DFT results

La2AuZnSi2 (P-6m2) was studied in HSE06, where its density of states within about 0.2 eV of the Fermi level equals 0.607 states/eV per atom.
CrIr$_{3}$ (Pm$\bar{3}$m) was studied in BEEF-vdW, where its bulk modulus equals 293 GPa.
Within r²SCAN, AsBePRb$_{4}$ (R3m) (same cell size and shape as Cs$_{4}$BeAsP) is found to have an electron effective mass of 0.29 electron masses.
Within HSE06, BeFe$_{2}$Si (Fm$\bar{3}$m) (same cell size and shape as CoFe$_{2}$Si) is found to have a magnetic moment of 0.45 μB per atom.
Within OFR2, HfTaW2C4 (C2/m) (+1.6% biaxial strain in the (001) plane) is found to have a density of states within about 0.2 eV of the Fermi level of 0.239 states/eV per atom, an energy relative to the unstrained cell of 11.51 meV/atom and a mean in-plane stress, positive in tension of 10.79 GPa.
MoO$_{3}$-II (P2$_{1}$/m) (-1% equibiaxial strain in (001)) was studied in MS-B86bl, where its onset of strong absorption (10 per μm) equals 3.204 eV, its reflectance at 589 nm equals 21.58 %, its refractive index at 589 nm equals 2.735, its extinction coefficient at 589 nm equals 0.000, its refractive index at 193 nm equals 1.560 and its extinction coefficient at 193 nm equals 1.216. Experiment gives unstrained MoO3 (Pnma) a refractive index of 2.3.
Within r²SCAN, CrCsSe$_{2}$ (R$\bar{3}$m) is found to have a volume of 26.5 Å³ per atom.
Within MS-B86bl, MoRh$_{8}$ (I4/mmm) (-3% equibiaxial strain in (001)) is found to have a calculated band gap of 0.00 eV.
TiFe2Zn (P4/mmm) was studied in LDA, where its magnetic moment equals 0.61 μB per atom.
CuS2C2O6F6 (P-1) (-1% uniaxial strain along [010]) was studied in SevenNet-0+D3(BJ) (machine-learned potential), where its volume equals 12.6 Å³ per atom. Experimentally, unstrained CuS2C2O6F6 (P-1) has a volume of 13.02 Å³/atom (diffraction).
Within GGA-PBEsol, MgNi$_{6}$ScTi$_{4}$ (I4/mmm) is found to have a density of states within about 0.4 eV of the Fermi level of 1.039 states/eV per atom.
B7N2P5 (I-4m2) was studied in LAK, where its formation energy equals -0.32 eV per atom.
BaMn2As2 (I4/mmm) (+2% biaxial strain in the (100) plane) was studied in GGA-PBEsol, where its volume equals 21.5 Å³ per atom.
La2AlSi2 (Immm) (on the lattice of Sc2AlSi2) was studied in MACE-MPA-0 (machine-learned potential), where its bulk modulus equals 220 GPa.
AgMgY$_{2}$ (Ima2) was studied in GGA-PBEsol, where its formation energy equals -0.11 eV per atom.
Within r²SCAN, PdZn$_{8}$ (I4/mmm) is found to have a volume of 14.0 Å³ per atom.
Rb2AgCuTe2 (P-6m2) (on the lattice of K2AgCuTe2) was studied in r2SCAN50, where its calculated band gap equals 3.98 eV.
Within WC, MoNiTi$_{2}$ (P4/mmm) (same cell size and shape as Ti$_{2}$MoPd) is found to have a density of states within about 0.2 eV of the Fermi level of 0.978 states/eV per atom and a mean Fermi velocity of 2.899 10⁵ m/s.
Within HISS, YMnFeGe2 (I-4m2) (+0.75% biaxial strain in the (001) plane) is found to have a magnetic moment of 1.22 μB per atom.
CGa$_{2}$Sc$_{4}$ (I4/mmm) was studied in AM05, where its density of states within about 0.2 eV of the Fermi level equals 0.434 states/eV per atom.
half-Heusler GeIrNb was studied in r²SCAN, where its calculated band gap equals 0.85 eV.
Li$_{2}$Lu$_{2}$PbPd$_{2}$Si (R3m) was studied in SCAN0, where its calculated band gap equals 1.21 eV.
Within GGA-PBEsol, CaCoF6 (R-3m) is found to have a magnetic moment of 0.12 μB per atom.
Within HSE06, SrPdO3 (P63/mmc) is found to have a calculated smallest direct gap of 3.535 eV and a hole mass (harmonic mean over directions) of 2.156 m_e.